Calculations on Ba1 Br4 H2 Sr1 in Pm with HSE06 yield a mean atomic volume of 28.9 Å^3/atom.
Calculations on Fe2 Nb3 W1 in P4/mmm (alternating spin-up and spin-down (100) planes) with r²SCAN+SOC yield a magnetic moment per atom of 0.00 Bohr magnetons per atom.
Calculations on Al3 Ni1 Y1 in Pnma (+0.75% uniaxial deformation along [010]) with r2SCAN yield a lattice constant a of 8.106 angstrom, a unit-cell parameter b of 4.056 angstrom, a unit-cell parameter c of 10.58 angstrom, a volumetric mass density of 4.365 g/cm^3, an average nearest-neighbor distance of 2.523 angstrom and a shortest center-to-vertex distance in the Y coordination polyhedron of 3.022 angstrom. As measured, Al3 Ni1 Y1 (Pnma) has a = 8.153 Å (polycrystal, X-ray powder diffraction, on the paper's own axes).
Calculations on Fe2 Ni1 Pd3 Pt2 in Pmm2 with r²SCAN-L yield a magnetic moment per atom of 0.99 Bohr magnetons per atom.
With r²SCAN+D3(BJ), we obtain for C$_4$H$_3$Cl$_2$NS in P2$_1$/c (under 6 GPa) a maximum distance from N to its first-shell neighbors of 1.363 angstrom and a volumetric change of -21.09 %.
Calculations on Lu1 Ni1 Si2 in Cmcm with LDA (remark: doubtful: it includes the strain energy of another functional's geometry) yield a formation energy from the elements of -0.72 eV atom⁻¹.
With HSE03+SOC, we obtain for Al3 Ga3 In1 P7 in R3m a CBM effective mass of 0.37 mₑ.
With r2SCAN, we obtain for Ge3 Ru4 Ta1 in I4/mmm a calculated band gap E$_g$ of 0.00 eV.